{"compound": "BaSrAu2Si4P6", "space_group": "Pm", "method": "optB88-vdW", "me* [mₑ]": 0.66}
{"compound": "Ba4S3Se", "space_group": "#221", "method": "AM05", "calculated energy band gap [eV]": 2.06}
{"compound": "InGa2N2As", "space_group": "#156", "system": "ε_biax = +3.6% in the (10-10) plane, all other strains zero", "method": "HISS", "calculated energy band gap [eV]": 0.00}
{"compound": "copper(I) selenide (Cu2Se)", "space_group": "#224", "method": "r2SCAN0", "V/N [Å3/atom]": 23.5, "experiment": "Cu2Se (F-43m): volume = 16.60 Å³/atom (diffraction)"}